Simulation summary

Compound, Space group, System, experimental value, Functional, Remark, ΔEf [eV atom⁻¹]
N₂OTaY, P4mm, -, -, BEEF-vdW, -, -1.84
Ba₃I₂Si, Immm, -, -, PBEsol, -, -1.23
Al₄CoCu, C2/m, -, -, MACE-MPA-0 (machine-learned potential), -, -0.22
NbWRuCo5, Pmm2, -, -, LDA, doubtful: it includes the strain energy of another functional's geometry, -0.17
Hg₅PbS₆, P3m1, -, -, PBEsol, doubtful, -0.19
fersmite (CaNb₂O₆), -, -, "formation enthalpy -2664 kJ/mol (powder, 298.15 K)", MACE-MPA-0 (machine-learned potential), -, -2.95
CrSe₄Ta₂, C2/m, -, -, BEEF-vdW, doubtful: it includes the strain energy of another functional's geometry, -0.59
Ga₂PSb, P3m1, ordered P3m1 structure with 12% unlike-atom pairs, -, r2SCAN+D3(BJ), doubtful: it includes the strain energy of another functional's geometry, -0.27
BrSbSe, P3m1, ordered P3m1 structure with 12% unlike-atom pairs, -, PET-OMat-S (machine-learned potential), doubtful: it includes the strain energy of another functional's geometry, -0.34
Hf3ZrIn2C2, P-3m1, P-3m1 order with 0% unlike pairs, -, r2SCAN, -, -0.87
Zn2NF, I41/amd, -, -, PBEsol, -, -0.80
C₃ClN, P2₁/m, -, -, r2SCAN+D3(BJ), -, 0.60